Calculated properties

Compound  Symmetry  Case  Method  Result  experiment
(103) UCu₂Si₂ surface  I4/mmm  outermost layer Cu, subsurface Si  r2SCAN  WF 4.00 eV  -
alpha-RhBi₂  -  -  r2SCAN  average volume per atom 24.8 Å3/atom  volume 24.14 Å³/atom (diffraction)